Computed values

| Crystal | Symmetry | Case | lab value | Theory | Remark | Result |
|---|---|---|---|---|---|---|
| TaNbO5 | Cm, no. 8 | (001) in-plane biaxial strain of -2.25% | - | r2SCAN | - | calculated band gap 3.47 eV |
| hexagonal vanadium diboride | - | - | volume = 7.93 Å³/atom (295 K, diffraction) | PBEsol | - | volume 7.7 Å³/atom |
| iron tribromide (FeBr3) | R-3, no. 148 | - | ordered moment = 4.9 μB (single crystal, for Fe, 4.8 K, single-crystal neutron diffraction) | r²SCAN+rVV10 | - | largest spin moment on one atom 3.905 μB |
| Hf2AuCuSi4 | P-4m2, no. 115 | - | - | PET-MAD-S 1.6 (machine-learned potential) | without LO-TO splitting | highest zone-center phonon 339 cm-1 |
| V10Sn3Si3 | P-62m, no. 189 | (10-10)-plane biaxial strain: -3.6%, cell clamped out of plane | - | PBEsol | - | density of states within about 0.4 eV of the Fermi level 0.826 states/eV per atom; energy relative to the unstrained cell 49.46 meV/atom; mean in-plane stress, positive in tension -15.93 GPa |
| zinc-blende ZnSe | F-43m | -2.4% uniaxial strain along [110] | unstrained ZnSe (cubic, F-43m): electron mass = 0.16 m_e | PBE | - | electron effective mass 0.09 m_e |
| Hf3S4Se2 | P-3m1, no. 164 | (0001) in-plane biaxial strain of +1% | - | SevenNet-0+D3(BJ) (machine-learned potential) | - | volume 22.5 Å³/atom |
| stannite copper manganese tin sulfide | I-42m, no. 121 | - | band gap = 1.59 eV (stannite, direct) | PBEsol | - | calculated band gap 0.00 eV |
| Zr3Ge3N8 | R3, no. 146 | - | - | PBE | - | volume 13.8 Å³/atom |
| indium orthophosphate (InPO4) | Cmmm, no. 65 | - | - | PBE | - | lowest optical phonon at the zone centre (negative if imaginary) -158.9 cm⁻¹ |
| NbRu | P4/mmm, no. 123 | [110]–[001] shear strain: +3.6% | - | PBEsol | - | calculated band gap 0.00 eV |
| CsRbTeI6 | F-43m, no. 216 | - | - | SCAN | - | electron effective mass 0.25 m_e |
| MgCuO2 | P4mm, no. 99 | pressurized to 8 GPa | - | rev-vdW-DF2 | - | density 4.656 g/cm³; mean distance to the nearest neighbour 1.937 Å; shortest distance from O to its first shell of neighbours 1.919 Å; longest distance from O to its first shell of neighbours 2.013 Å; change in volume -18.47 % |
| MnPtCoPd | P4mm | - | - | WC | not the ground state | density of states within about 0.2 eV of the Fermi level 0.848 states/eV per atom; mean Fermi velocity 3.203 10⁵ m/s; spin polarisation near the Fermi level -59.55 %; largest spin moment on one atom 3.650 μB |
| CoCuTe4 | P21/c, no. 14 | (001) in-plane biaxial strain of +1.5% | - | PET-OMAD-S (machine-learned potential) | - | volume 22.0 Å³/atom |
| LaAgO2 | R-3m, no. 166 | +1% strain applied along the [0001] axis | - | LDA | - | energy relative to the unstrained cell 0.895 meV/atom; uniaxial stress, positive in tension 1.538 GPa |
| Ni3O4 | Fd-3m, no. 227 | (001) in-plane biaxial strain of +2% | - | PET-OMat-S (machine-learned potential) | - | lowest optical phonon at the zone centre (negative if imaginary) -59.77 cm⁻¹ |
| hafnium disilicide (HfSi2) | Immm, no. 71 | - | - | PBEsol | - | density of states within about 0.2 eV of the Fermi level 0.558 states/eV per atom; mean Fermi velocity 5.795 10⁵ m/s |
| Mo4SeTe7 | P3m1, no. 156 | (0001)-plane biaxial strain: +1.5%, cell clamped out of plane | - | rev-vdW-DF2 | - | mean in-plane stress, positive in tension 2.305 GPa |
| HgZnSTe | R3m, no. 160 | - | - | Stillinger-Weber (force field) | - | volume 25.8 Å³/atom |
| InAlN2 | Pmc21, no. 26 | - | Al0.5In0.5N (alloy, wurtzite, P63mc): optical gap = 2.56 eV (film, sputtered on sapphire, degenerate n-type 10^20-10^21 cm-3, Burstein-Moss shifted) | PBEsol | - | calculated band gap 1.33 eV |
| Sn2GePb | I212121, no. 24 | - | - | revPBE | - | density of states within about 0.2 eV of the Fermi level 0.159 states/eV per atom |
| RuCoPdSi6 | Imm2, no. 44 | - | - | PBEsol | - | density of states within about 0.2 eV of the Fermi level 0.216 states/eV per atom |
| Ni2ZrTiO6 | R3, no. 146 | - | - | SevenNet-l3i5 (machine-learned potential) | without LO-TO splitting | highest zone-center phonon 638 cm-1 |
| AgInBi2 | Immm, no. 71 | - | - | PET-OMAD-S (machine-learned potential) | - | volume 26.9 Å³/atom |
| Zr3HfO8 | Amm2 | -0.75% biaxial strain in the (001) plane | - | PBEsol | - | calculated smallest direct gap 4.228 eV |
| RuNiAl2 | P4/mmm, no. 123 | (001) in-plane biaxial strain of -1.6% | - | MACE-MPA-0 (machine-learned potential) | - | volume 12.6 Å³/atom |
| LiBSe2 | Cm, no. 8 | pressurized to 10 GPa | - | PBEsol | - | longest distance from Li to its first shell of neighbours 2.448 Å; change in volume -20.09 % |
| LaZnNO | P4/nmm | - | - | SevenNet-0+D3(BJ) (machine-learned potential) | - | volume 14.4 Å³/atom |
| PbGeSi4N8 | Pm | - | - | PET-OMat-S (machine-learned potential) | - | formation energy -0.51 eV/atom |
| FeCo2Sn3 | Cmmm, no. 65 | - | - | PBEsol | - | density of states within about 0.2 eV of the Fermi level 1.046 states/eV per atom; spin polarisation near the Fermi level -59.56 %; largest spin moment on one atom 1.433 μB |
| PtCo2Si6 | Immm, no. 71 | - | - | PET-OMat-S (machine-learned potential) | - | volume 13.9 Å³/atom |